We ran HSE06 hybrid DFT on the point defect Ga(Au) in Ba5Rh2Au intermetallic in No. 69 (1 of 4 replaced) and found that its DOS near EF (about ±0.4 eV) is 0.511 states/eV per atom.

We ran AM05 on the point defect V(In)[0] (site 8 of 8) in ordered InP0.375Sb0.625 in No. 160 (relative to the pure elements, supercell of 48 atoms) (remark: doubtful: it includes the strain energy of another functional's geometry) and found that its formation enthalpy is 2.55 eV.

When scandium niobate in No. 12 is calculated with r²SCAN+rVV10, the mh* (harmonic average over directions) is 5.576 mₑ.

We ran MS0 on the (1 1 0) surface plane of Cs2Zn2STe2 in No. 12 (12.4 Å thick film) and found that its conduction band minimum below the vacuum level is 1.43 eV.

We ran r²SCAN+SOC on the (100) surface of Nb8Ir in I4/mmm (19.4 Å film) and found that its DOS near EF (about ±0.2 eV) is 0.909 states/eV per atom.

We ran HSE06 hybrid DFT on a thin (001)-oriented layer of LaIrGe2 (lanthanum iridium germanide) (around 9 angstroms thick, outermost iridium swapped out for copper) and found that its DOS near EF (about ±0.2 eV) is 0.369 states/eV per atom.

When BaSi2 in P4332 is calculated with PET-OMat-S (machine-learned potential), the mean atomic volume is 25.9 A^3/atom. Experimentally, BaSi2 (P-3m1) has a volume of 25.20 Å³/atom (diffraction).

When Te substituting for S (site 1 of 2) in Sc8As3SeS4 in R-3m (1 in 8) is calculated with DFT-LDA (remark: doubtful: it includes the strain energy of another functional's geometry), the ΔE_sub is 2.87 eV.

We ran HSE12 on an atomically thin sheet of ordered Cd0.5Hg0.5Te in No. 14 (number of layers: 2) and found that its calculated Eg (direct) is 1.761 eV.

We ran PBEsol+DMFT on the point defect La(Ba) in cubic BaMoO3 (1 of 8 replaced) and found that its largest paramagnetic-state d-shell local moment at long times is 0.649 μB and its largest instantaneous d-electron local moment is 1.832 μB.

We ran DFT (PBEsol) on a neutral Ga vacancy (site 1 of 6) in InGa6As7 in R3m (42-atom cell) (remark: doubtful: it relaxed to a cell whose proportions differ from the given one's by over 8%) and found that its total spin moment per cell is 0.556 μB and its highest spin moment of any atom is 0.075 μB.

We ran HSE06 hybrid DFT on zinc aluminum selenide in No. 121 and found that its calculated widest band gap in the vicinity of the Fermi level is 3.091 eV and its calculated energy gap between occupied and unoccupied states is 3.091 eV. Experimentally, ZnAl2Se4 (I-4) has a band gap of 3.68 eV (single crystal, 10 K, direct, from A exciton series limit, E||c, excitonic reflection spectra).